compound & symmetry & lab value & functional & shear elastic modulus [GPa] & modulus of elasticity in tension [GPa] & Poisson's coefficient ν & ρ [g/cc] & B [GPa] & universal anisotropy \\
\hline
ordered CaAg$_2$Ga$_{1.5}$Al$_{0.5}$ & #115 & - & r2SCAN meta-GGA & 20.8 & 56.6 & 0.36 & 6.08 & 68.5 & 0.77 \\
RuTa$_6$W$_5$ & #71 & - & r2SCAN meta-GGA & 102 & 271 & 0.33 & 17.6 & 263 & 0.11 \\
MgSiO3 & Pbcn & shear modulus 63 GPa (protoenstatite, 298 K, isotropic average), density 3.1 g/cm³ (protoenstatite, theoretical (X-ray) density), bulk modulus 112 GPa (protoenstatite, 298 K, adiabatic); MgSiO3 (Pbca): Poisson's ratio 0.215 (295 K, Voigt-Reuss-Hill average of measured elastic constants); MgSiO3 (phase not stated): Young's modulus 90 GPa (ceramic) & r2SCAN meta-GGA & 69.5 & 174 & 0.25 & 3.10 & 115 & 0.30 \\
AuBa$_4$O & #11 & - & r2SCAN meta-GGA & 6.8 & 17.8 & 0.30 & 4.47 & 14.6 & 2.0 \\
PdPt$_3$S$_8$ & #166 & - & r2SCAN+rVV10 & 24.8 & 63.2 & 0.28 & 6.64 & 32.7 & 6.7 \\
MgRh$_4$Si$_3$Y$_2$ & #115 & - & r2SCAN meta-GGA & 41.3 & 113 & 0.37 & 6.86 & 149 & 0.90 \\
NiRhSb$_2$Sr & #129 & - & r2SCAN meta-GGA & 38.7 & 102 & 0.31 & 7.72 & 91.1 & 0.08 \\
VFeGa & I4mm & - & r2SCAN meta-GGA & 72.6 & 183 & 0.26 & 7.56 & 127 & 1.7 \\
GeMnRuTi & #119 & - & r2SCAN meta-GGA & 61.4 & 164 & 0.34 & 8.18 & 169 & 2.6 \\
AgAuGe$_2$La & #119 & - & r2SCAN meta-GGA & 44.9 & 116 & 0.30 & 9.38 & 94.4 & 0.28 \\
HfAg2Zn3 & P6/mmm & - & r2SCAN meta-GGA & 58.6 & 151 & 0.29 & 9.87 & 121 & 0.14 \\
Ir$_4$RhV & #65 & - & r2SCAN meta-GGA & 211 & 525 & 0.24 & 18.4 & 340 & 0.29 \\